Simulation summary

## Cu₂CoBr₄ (101) surface (I4̄2m), t_film = 14.8 Å
HISS results
computed band-gap energy: 3.66 eV

## Nb2WMo (Fm-3m)
BEEF-vdW results
computed band-gap energy: 0.00 eV

## La2InGe (Amm2), (010) surface, 9.2 Å film
r2SCAN+D3(BJ)-ATM results
computed band-gap energy: 0.00 eV

## Heusler VNi₂Al (110) surface, t_film = 10.1 Å
HSE06 results
computed band-gap energy: 0.00 eV
lab value: bulk VNi2Al (Heusler, Fm-3m): band gap 0 eV (a metal, no gap)

## Au₂Cu (Pnma)
HSE06 results
computed band-gap energy: 0.00 eV

## ordered W₀.₅Mo₀.₅S₀.₅Se₁.₅ (P2₁/m), freestanding sheet, 1-layer
r2SCAN+D3(BJ)-ATM results
computed band-gap energy: 1.68 eV

## Co₂NiGa₃ (P4/mmm)
HISS results
computed band-gap energy: 0.00 eV

## BaCaZn (010) surface (C2/m), t_film = 8.9 Å
HSEsol results
computed band-gap energy: 0.00 eV

## CaNi2In2 (C2/m)
HSE06 results
computed band-gap energy: 0.00 eV

## Mn₂CoO₆ (C2/m), freestanding sheet, 1-layer
HSE06+D3(BJ) results
remark: not the ground state
computed band-gap energy: 2.92 eV

## MgRh₄Se₈ (F4̄3m)
HSE06 results
computed band-gap energy: 0.00 eV

## Co₃Pt (I4/mmm)
HSE06 results
computed band-gap energy: 0.00 eV

## ordered AlP₀.₄Sb₀.₆ (I4̄m2)
HSE12s results
computed band-gap energy: 1.25 eV

## MgSc2O (R3m), (11-20) surface, 4.8 Å film
HSE06 results
computed band-gap energy: 0.00 eV

## L21 FeCo₂Ga (110) surface, t_film = 8.0 Å
HSE06 results
computed band-gap energy: 0.00 eV
lab value: bulk FeCo2Ga (Fm-3m): band gap 0 eV (metallic, no gap)

## KLiZnTe₂ (100) surface (C2/m), t_film = 18.0 Å
optB86b-vdW results
computed band-gap energy: 1.46 eV

## Sc4Se4TeS (C2/m)
B3LYP results
computed band-gap energy: 2.36 eV

## Na₂BaSiSe₄ (I4̄2m)
HSE06 results
computed band-gap energy: 3.19 eV

## CuAlSe2 (C2)
HISS+SOC results
computed band-gap energy: 2.25 eV
lab value: CuAlSe2 (chalcopyrite, I-42d): band gap 2.7 eV (298 K)

## LuVO₄ (lutetium vanadate) (P2/c), (001) face, t_film = 5.1 Å
HISS results
computed band-gap energy: 5.27 eV
lab value: bulk LuVO4 (I41/amd): band gap 3.8 eV (single crystal)

## Ca₃Mg₄ (001) surface (I4/mmm), t_film = 14.7 Å
PBEsol results
computed band-gap energy: 0.00 eV

## LaRuNiGa₂ (100) surface (P4/nmm), t_film = 8.7 Å
PBEsol results
computed band-gap energy: 0.00 eV

## HfPd₅Si (Cmmm)
r²SCAN results
computed band-gap energy: 0.00 eV

## Ta₄Rh (110) surface (I4/m), t_film = 10.1 Å
PBEsol results
computed band-gap energy: 0.00 eV

## TaGeSb (P4/nmm), (100) surface, 9.3 Å film
PBEsol results
computed band-gap energy: 0.00 eV

## VTeSe₄ (C2/m), freestanding sheet, 2 monolayers
HSE06+D3(BJ) results
remark: doubtful
computed band-gap energy: 0.28 eV

## CaPtGe (100) surface (Imm2), t_film = 10.8 Å
r²SCAN results
computed band-gap energy: 0.00 eV

## BaTiO₃ (barium metatitanate) (C2/m), (001) face, t_film = 6.0 Å
HSE06 results
computed band-gap energy: 4.84 eV
lab value: bulk BaTiO3 (P4mm): band gap 3.15 eV

## YSc₅S₆ (010) surface (C2/m), t_film = 16.5 Å
HISS+SOC results
computed band-gap energy: 0.00 eV

## ordered Hg₀.₂Zn₀.₈S₀.₂Te₀.₈ (100) surface (Imm2), t_film = 6.4 Å
PBEsol results
computed band-gap energy: 1.59 eV

## GaCuO₂ (Cmcm)
HSE06 results
computed band-gap energy: 2.43 eV
lab value: GaCuO2 (delafossite): optical gap 3.6 eV (direct absorption edge)

## MgRhIn₂ (Cmcm)
MS-PBEl results
computed band-gap energy: 0.00 eV